First-principles data

LaBiAl2O6 [R32] was studied in DFT-PBEsol, where its average electron effective mass equals 0.32 mₑ.
Within PET-OMAD-S (machine-learned potential), Li₃Zr₂Ir₃B [R3m] (-2.25% uniaxial strain parallel to [0001]) is found to have a strain-induced change in total energy of 4.205 meV/atom and an applied uniaxial stress (σ > 0 for tension) of -4.407 GPa.
HgZn2SeTe2 [P3m1] was studied in SevenNet-l3i5 (machine-learned potential), where its volume per atom equals 29.9 Å3/atom.
Within DFT-PBE, GaAl2BN4 [Pm] (at 6 GPa) is found to have a length of lattice vector a of 4.816 angstrom, a cell parameter along the b axis of 2.988 angstrom, a cell parameter along the c axis of 5.230 angstrom, a ρ of 4.204 g/cm³, an avg. NN distance r_NN of 1.735 angstrom and a distance from nitrogen to the closest atom in its first coordination shell of 1.556 angstrom.
Within DFT-PBE, GaRu₃C [Pm3̄m] (using the ZrRu₃C cell parameters) (remark: without LO-TO splitting) is found to have a maximum zone-center phonon frequency (no LO-TO splitting) of 457 1/cm.
AgPtCu6 [P-6m2] was studied in DFT-PBE, where its density of electronic states g(E) within roughly 0.2 eV on either side of the Fermi level equals 0.304 states/eV per atom.
In₃GaN₃As [Pm] was studied in GFN1-xTB (tight binding), where its volume per atom equals 18.0 Å3/atom.
ordered Ge₁.₅Si₁.₅N₄ [R3] was studied in DFT-PBE, where its length of lattice vector a equals 9.445 angstrom, its cell parameter along the c axis equals 5.800 angstrom, its ρ equals 4.606 g/cm³ and its avg. NN distance r_NN equals 1.775 angstrom.
KMgBi [P4/nmm] was studied in DFT-r2SCAN, where its elastic stiffness coefficient c33 equals 33.97 GPa, its elastic stiffness coefficient c44 equals 10.51 GPa, its Poisson's ratio ν_H in the Hill approximation equals 0.235, its longitudinal acoustic velocity (polycrystalline average) equals 3.043 km/s, its speed of sound (shear waves, polycrystal) equals 1.790 km/s and its Debye temperature derived from elastic moduli equals 182.7 K. In experiments on it, the Debye temperature is 212 K (single crystal, calorimetric, T^3 term of heat capacity).
Within DFT-PBE, K₂Pb₂PSb [P3m1] is found to have a directionally averaged hole effective mass (harmonic mean) of 0.238 mₑ, a Hill shear modulus of 10.92 GPa, a Hill Young's modulus E_H of 27.51 GPa, an elastic stiffness coefficient c11 of 38.29 GPa and an elastic stiffness coefficient c12 of 12.30 GPa.
Within DFT-r2SCAN, Zr₄Co₇Ge₆ [Im3̄m] (+1% uniaxial strain parallel to [001]) is found to have a density of electronic states g(E) within roughly 0.4 eV on either side of the Fermi level of 0.439 states/eV per atom, a strain-induced change in total energy of 1.033 meV/atom and an applied uniaxial stress (σ > 0 for tension) of 2.337 GPa.
Within DFT-PBEsol, fcc gold is found to have a bulk modulus B of 176 GPa. Measurements on Au (Fm-3m) find a bulk modulus of 166 GPa (298 K).
Within DFT-r2SCAN, Mo₃Ir [Pmm2] is found to have a density of electronic states g(E) within roughly 0.2 eV on either side of the Fermi level of 0.965 states/eV per atom and a Fermi velocity averaged over the Fermi surface of 3.825 10⁵ m/s.
Mn₂VP₂O₉ [I4cm] was studied in DFT-r2SCAN, where its maximum site-projected spin moment equals 4.550 Bohr magnetons.
Within DFT-PBEsol, LaSc3N4 [Cmmm] (Imma order with 42% unlike pairs) (remark: doubtful: it includes the strain energy of another functional's geometry) is found to have a formation enthalpy of -1.96 eV atom⁻¹.
La₅AgPb₃ [P6₃/mcm] was studied in PBE+D3(BJ), where its density of electronic states g(E) within roughly 0.4 eV on either side of the Fermi level equals 0.961 states/eV per atom.